Computed values

Q: What does r2SCAN+SOC give for W3MoRu12 (space group Pmm2)?
A: The density of states within about 0.4 eV of the Fermi level is 0.973 states/eV per atom.

Task: estimate the DFT-LDA result for AlFe2Mn (space group Fm-3m, No. 225) (remark: not the ground state).
Answer: density of states within about 0.4 eV of the Fermi level 1.117 states/eV per atom, spin polarisation near the Fermi level 68.20 % and largest spin moment on one atom 2.497 μB

Task: estimate the r2SCAN+rVV10 result for a substitutional Mn impurity at the Ti site (site 5 of 5) in C2HfN4Ti5 (space group Pmm2, No. 25) (1 in 20).
Answer: density of states within about 0.4 eV of the Fermi level 0.324 states/eV per atom, spin polarisation near the Fermi level -1.46 %, net spin moment of the cell 4.351 μB and largest spin moment on one atom 3.999 μB

Q: What does r2SCAN+SOC give for In3Sn3Y10 (space group P-62m, No. 189)?
A: The density of states within about 0.4 eV of the Fermi level is 0.718 states/eV per atom.

Task: estimate the HSE06 hybrid DFT result for Ca4CuSe5 (space group Immm, No. 71).
Answer: density of states within about 0.4 eV of the Fermi level 0.275 states/eV per atom

Q: What does r2SCAN+rVV10 give for a neutral Al-on-Ca antisite in Ca2Ag3Ga4Al (space group P-4m2) (30-atom cell)?
A: The density of states within about 0.4 eV of the Fermi level is 0.382 states/eV per atom.

Task: estimate the DFT-LDA result for As4Ga6NSb (space group Cm, No. 8).
Answer: density of states within about 0.4 eV of the Fermi level 0.106 states/eV per atom

Q: What does HSE06 hybrid DFT give for a substitutional I impurity at the Br site in Ag3Br2Cl2 (space group P-1, No. 2) (1 in 10)?
A: The density of states within about 0.4 eV of the Fermi level is 0.252 states/eV per atom.

Q: What does r2SCAN meta-GGA give for Au3PtSc4 (space group Pmmm, No. 47)?
A: The density of states within about 0.4 eV of the Fermi level is 0.670 states/eV per atom.

Task: estimate the GGA-PBEsol result for Cd substituting for Zn in Zr5ZnSb3 (space group P63/mcm) (1 in 4).
Answer: density of states within about 0.4 eV of the Fermi level 0.527 states/eV per atom

Q: What does GGA-PBEsol give for a neutral Si-on-Sn antisite (site 1 of 2) in SnSi5 (space group P3m1) (36-atom cell)?
A: The density of states within about 0.4 eV of the Fermi level is 0.102 states/eV per atom.

Task: estimate the r2SCAN+SOC result for a neutral missing In atom (next to 3 Ag, 5 Au and 4 In) in Ag4Au5In3 (space group Cm, No. 8) (36-atom cell).
Answer: density of states within about 0.4 eV of the Fermi level 0.273 states/eV per atom

Q: What does HSE06 hybrid DFT give for a substitutional Rh impurity at the Ta site in theta-NTa (space group P-6m2, No. 187) (1 in 18)?
A: The density of states within about 0.4 eV of the Fermi level is 0.049 states/eV per atom.

Q: What does HSE06 hybrid DFT give for Co4Ir8Mo3Ta (space group Cm, No. 8)?
A: The density of states within about 0.4 eV of the Fermi level is 0.531 states/eV per atom and the energy of mixing from TaIr2Co and MoIr2Co in the Ama2 structure is -2.779 meV/atom.

Q: What does DFT-LDA give for a substitutional Br impurity at the S site (site 1 of 2) in S3Sc4 (space group Cmmm, No. 65) (1 in 12)?
A: The density of states within about 0.4 eV of the Fermi level is 0.627 states/eV per atom.

Task: estimate the HSEsol result for CoIn2 (space group Fddd, No. 70).
Answer: density of states within about 0.4 eV of the Fermi level 0.466 states/eV per atom

Q: What does r2SCAN meta-GGA give for neutral antisite Sc on the Sn sublattice in ScSnY (space group P4/nmm, No. 129) (24-atom cell)?
A: The density of states within about 0.4 eV of the Fermi level is 0.950 states/eV per atom.

Task: estimate the BEEF-vdW result for a neutral missing Nb atom (site 4 of 4) in N5Nb7Ta (space group Amm2, No. 38) (26-atom cell).
Answer: density of states within about 0.4 eV of the Fermi level 0.480 states/eV per atom

Q: What does r2SCAN meta-GGA give for Co4InSe8 (space group I-4m2, No. 119)?
A: The density of states within about 0.4 eV of the Fermi level is 0.547 states/eV per atom.

Task: estimate the GGA-PBEsol result for a substitutional Ag impurity at the Cu site (site 1 of 2) in Cu3Sr (space group R-3m, No. 166) (8.33% Ag).
Answer: density of states within about 0.4 eV of the Fermi level 0.398 states/eV per atom

Q: What does DFT-LDA give for Ti2Sn3S6Se4 (space group P-1)?
A: The density of states within about 0.4 eV of the Fermi level is 0.271 states/eV per atom.

Task: estimate the HISS result for a substitutional Bi impurity at the Sb site in CSb2Sc2Y2 (space group I4/mmm, No. 139) (1 in 10).
Answer: density of states within about 0.4 eV of the Fermi level 0.599 states/eV per atom

Task: estimate the HSE06 hybrid DFT result for InOSr3 (space group Pm-3m, No. 221) (remark: doubtful: the average over energy may be far from the value at the Fermi level itself, and can even change the other way).
Answer: density of states within about 0.4 eV of the Fermi level 0.572 states/eV per atom

Experiment gives S8V5 (C2/m) an ordered moment of 1.5 μB (for V, neutron diffraction).
Task: estimate the v2-sregTM result for S8V5 (space group C2/m, No. 12).
Answer: density of states within about 0.4 eV of the Fermi level 0.605 states/eV per atom, spin polarisation near the Fermi level 15.02 % and largest spin moment on one atom 1.578 μB